With HSE, we obtain for K2CuC2O6 [Fdd2] (at 6 GPa) a largest local spin magnetic moment μ_spin of 0.746 μ_B. Experimentally, Sr3Fe3Si2SbO14 (P321) has an ordered moment of 4.31 μB (for Fe, 1.8 K, neutron powder diffraction). Calculations on langasite-type Sr3Fe3Si2SbO14 (spins parallel) with HSE yield a largest local spin magnetic moment μ_spin of 3.850 μ_B.